First-principles data

## CaHCl [P63/mmc]
RPBE results
formation energy per atom: -1.36 eV atom⁻¹
lab value: CaHCl (P4/nmm): formation enthalpy = -504.2 kJ/mol (at 298 K)

## ScIn2YN4 [P3m1], +1.5% biaxial strain in the (11-20) plane
r2SCAN meta-GGA results
out-of-plane strain ε⊥ for the (11-20) orientation: -1.506 %

## alpha-BeCl2 [#72]
rVV10 results
remark: doubtful: the result may have an error that comes from the set-up or the analysis
effective mass of electrons: 0.50 m₀

## vacancy-ordered double perovskite Cs2PtCl6 [Fm-3m], +1% uniaxial strain along [111]
DFT-LDA results
calculated minimum direct energy gap: 1.873 eV
lab value: unstrained Cs2PtCl6 (Fm-3m): optical gap = 2.16 eV (powder)

## HfSn4S10 [#164]
DFT-LDA results
remark: doubtful: it includes the strain energy of another functional's geometry
formation energy per atom: -0.75 eV atom⁻¹

## TiSeTe [#187], with the lattice vectors of MoSeTe
DFT-LDA results
mean density of states in a window of roughly ±0.2 eV centred on EF: 0.718 states/eV per atom

## K2TaSbO6 [#225], at 9 gigapascals
DFT (PBE) results
calculated density: 6.386 g/cm^3
mean NN distance: 2.141 Å
⟨dNN⟩ (K site, 3-fold coordination): 2.799 Å

## YIn2AlN4 [#10]
DFT-LDA results
remark: doubtful
orientationally averaged electronic relative permittivity εr,∞: 8.974
static refractive index n(0) averaged over directions: 2.996

## marcasite-type NiAs2
r2SCAN meta-GGA results
mean density of states in a window of roughly ±0.2 eV centred on EF: 0.390 states/eV per atom

## Mo2S3Te [#44], at 6 gigapascals
r2SCAN+rVV10 results
calculated minimum direct energy gap: 0.936 eV

## Ti3SiSe8 [#12], (100)-plane biaxial strain: -2.4%
GFN1-xTB (tight binding) results
mean density of states in a window of roughly ±0.4 eV centred on EF: 1.072 states/eV per atom
strain energy: 9.450 meV atom⁻¹
average in-plane stress (σxx + σyy)/2 (tensile > 0): -3.875 GPa

## Cs2PtH6 [#225]
MACE-MPA-0 (machine-learned potential) results
modulus of rigidity (Hill average): 7.94 GPa
VRH-averaged elastic modulus E: 20.76 GPa
elastic stiffness c11: 29.23 GPa
elastic stiffness c12: 12.36 GPa
elastic stiffness c44: 7.62 GPa
Poisson's ratio νH in the Hill approximation: 0.308